r²SCAN run on Pb3Sn2S3Se2 (space group Cm, no. 8), neutral Sn-on-Se antisite defect (site 1 of 2), 30-atom simulation cell finished: theoretical HOMO-LUMO energy gap ΔE_HL = 0.000 eV
PET-MAD-S 1.6 (machine-learned potential) run on Ca4ZnO5 (1 1 0) surface (space group I4/m, no. 87), thickness t = 10.6 Å finished: E_surf = 1.3 J/m^2
PET-OMAD-S (machine-learned potential) run on MoW2S3Te3, sheet (remark: doubtful: the cell and its end members may not have kept one structure) finished: ΔE_mix vs. isostructural 2D MoSTe and 2D WSTe = -2.145 meV/atom
r²SCAN run on tetragonal WO3 (space group P4/ncc, no. 130) finished: cell length a = 5.244 Å, cell parameter along the c axis = 7.908 Å [expt.: a = 5.288, c = 7.863 Å (diffraction)]
GGA-PBE run on TaNbAl6 (space group C2/m), (010) surface, 3.9 Å film finished: mean nearest-neighbour (NN) spacing = 2.659 Å, z_max − z_min of the slab's atomic positions = 2.041 Å, shortest interatomic contact = 2.639 Å
GGA-PBEsol run on CSi3 (11-20) surface (space group R3m, no. 160), thickness t = 3.4 Å finished: E_surf = 1.0 J/m^2
optB88-vdW run on LaSi2NbO8 (1 0 0) surface (space group I-4m2, no. 119), thickness t = 10.3 Å finished: ionization potential = 7.1 eV
r²SCAN run on MgCdSSe (space group P3m1, no. 156) finished: V/N = 26 Å³/atom
r²SCAN run on w-BN (space group P6_3mc, no. 186) finished: cell length a = 2.546 Å, cell parameter along the c axis = 4.212 Å [expt.: a = 2.553, c = 4.228 Å (wurtzite, XRD)]
LDA run on TiCo (1 1 0) surface (space group Pm-3m, no. 221), thickness t = 12.5 Å (remark: doubtful) finished: work function Φ = 3.9 eV
revPBE run on zinc-blende GaP (space group F-43m), (110) surface, 3.8 Å film finished: ionization potential = 5.4 eV [expt.: ionisation energy = 5.98 eV (single crystal, (110) face, 1x1 surface)]
rev-vdW-DF2 run on TiMoS2Te2 (space group P3m1, no. 156), neutral Ti vacancy, pure-element reservoirs, 24-atom supercell finished: defect formation energy = 3.4 eV
GGA-PBE run on In2GaAlN4 (space group P3m1), (11-20) surface, 8.4 Å film finished: CBM depth below vacuum = 4.5 eV
LDA run on Rb2PdTe2 (1 0 0) surface (space group Immm, no. 71), thickness t = 6.0 Å finished: E_surf = 0.6 J/m^2
r²SCAN run on Janus PtSSe (remark: doubtful) finished: electronic DOS in a window of about ±0.2 eV centered on the Fermi energy = 0.116 states/eV per atom
GGA-PBE run on rhombohedral BaTiO3, +1.2% biaxial strain in the (0001) plane finished: cell length a = 5.794 Å, cell parameter along the c axis = 7.042 Å [expt.: unstrained BaTiO3 (R3m): a = 5.656, c = 6.953 Å (diffraction)]